Computed values

Within GW (G0W0@PBE), cubic antiperovskite Na3OCl (+1% biaxial strain in the (001) plane) is found to have a computed band gap of 4.05 eV.

Within HSE03, graphite (C) [P63/mmc, no. 194] (-1% biaxial strain in the (0001) plane) is found to have a computed band gap of 0.00 eV. In the lab, unstrained C (graphite, P63/mmc) shows a band gap of 0.0 eV (0 K).

Within DFT-LDA, cubic BAs [F-43m] (+2.4% biaxial strain in the (001) plane, other dimensions held) is found to have a computed band gap of 0.83 eV. Experiment gives unstrained BAs (cubic, F-43m) a band gap of 1.81 eV.

Within DFT (PBEsol), B2 CsCl is found to have a computed band gap of 5.22 eV. Experimentally, it has a band gap of 8.3 eV.

Within MS2, OsTe2 [Pa-3, no. 205] is found to have a computed band gap of 0.00 eV.

ZnGeN2 [R-3m] (-2.4% biaxial strain in the (0001) plane) was studied in DFT (PBE), where its computed band gap equals 1.08 eV. Experiment gives unstrained ZnGeN2 (Pna21) a band gap of 3.2 eV (powder, diffuse reflectance at room temperature).

Within TASK, LaRbS2 [R-3m, no. 166] is found to have a computed band gap of 4.02 eV. As measured, LaRbS2 (R-3m) has an optical gap of 3.84 eV (at room temperature, from photoluminescence excitation spectra, on an Eu-doped single crystal).

Within r2SCAN meta-GGA, CsCl-type RhMg [Pm-3m] is found to have a computed band gap of 0.00 eV.

Within PBE+D3(BJ), β-LiAl [Fd-3m] (+2% uniaxial strain along [110], other dimensions held) is found to have a computed band gap of 0.00 eV. Experiment gives unstrained LiAl (NaTl type, Fd-3m) a band gap of 0 eV (metallic, no gap).

B2 AlRu (at 3 GPa) was studied in WC+SOC, where its computed band gap equals 0.00 eV. In the lab, AlRu (Pm-3m) at ambient pressure shows a band gap of 0 eV (metallic, no gap).

cubic AlP (+2% uniaxial strain along [111], other dimensions held) was studied in GW (G0W0@PBE), where its computed band gap equals 2.28 eV. Experiment gives unstrained AlP (F-43m) a band gap of 2.45 eV (300 K, indirect).

MgNaAs [P4/nmm, no. 129] (+2% biaxial strain in the (001) plane, other dimensions held) was studied in GW (G0W0@PBE), where its computed band gap equals 1.72 eV.